DFT results

GGA-PBEsol predicts that Rb4PtAs2 (R-3m, rhombohedral) (at 3 GPa) has a mean atomic volume of 34 Å3/atom. PET-OMAD-S (machine-learned potential) predicts that Cu2ZnSnS2Se2 (C2) has a mean atomic volume of 21 Å3/atom. MS0 predicts that Hf3Fe (Pnma, orthorhombic) has a mean atomic volume of 19 Å3/atom. HSE predicts that ordered Cu2ZrTe2.5S0.5 (Cm, monoclinic) (biaxial ε∥ = +3%, (001) plane) has a mean atomic volume of 25 Å3/atom. r2SCAN+D3(BJ)-ATM predicts that C5H4N2O2 (P21/m, monoclinic) (uniaxial strain ∥ [010]: -1%) has a mean atomic volume of 10 Å3/atom. When unstrained C5H4N2O2 (P21/m) is measured, the volume is 10.17 Å³/atom (293 K, diffraction). MACE-MPA-0 (machine-learned potential) predicts that KGaGeO4 (C2, monoclinic) has a mean atomic volume of 17 Å3/atom. rMS-RPBEl gives MnRhAs (P-62m, hexagonal) (parallel spins) a mean atomic volume of 15 Å3/atom. When MnRhAs (P-62m) is measured, the volume is 15.02 Å³/atom (diffraction). HSE predicts that Hg2SiSe4 (I-42m) has a mean atomic volume of 28 Å3/atom. GGA-PBEsol predicts that Pb2SnZnTe4 (P4/mmm, tetragonal) has a mean atomic volume of 30 Å3/atom. LDA predicts that COSe (R3m, rhombohedral) has a mean atomic volume of 20 Å3/atom. mBEEF predicts that Pt2NiZn (Pmmm, orthorhombic) (non-spin-polarized) has a mean atomic volume of 13 Å3/atom. r²SCAN gives Rh2AgCu3 (P4/mmm, tetragonal) a mean atomic volume of 13 Å3/atom.